- C₂H₆Cl₅SeTa (Cmc2₁), -2% biaxial strain in the (001) plane: HSE06+D3 atomic volume 17.7 Å³/atom
- Sc4Pd2AgIn (R-3m), +1% biaxial strain in the (11-20) plane: PBEsol atomic volume 19.1 Å³/atom
- Al₂BaO₆Zr (R32): HSE06 atomic volume 10.8 Å³/atom
- Cr3Ir (Pm-3n), -1.5% biaxial strain in the (001) plane: PET-OMat-S (machine-learned potential) atomic volume 12.4 Å³/atom; vs experiment: unstrained Cr3Ir (Pm-3n): volume = 12.71 Å³/atom (diffraction)
- PdY (Cmcm): HSE06 atomic volume 22.5 Å³/atom
- MnTe₂ (manganese ditelluride) (P6₃mc): rev-vdW-DF2 atomic volume 25.3 Å³/atom; vs experiment: MnTe2 (Pa-3): volume = 27.89 Å³/atom (diffraction)
- Hf₂In₄O₁₂Sn (P1): r2SCAN atomic volume 12.3 Å³/atom
- C₂LiO₂ (C2/m): r2SCAN0 atomic volume 10.8 Å³/atom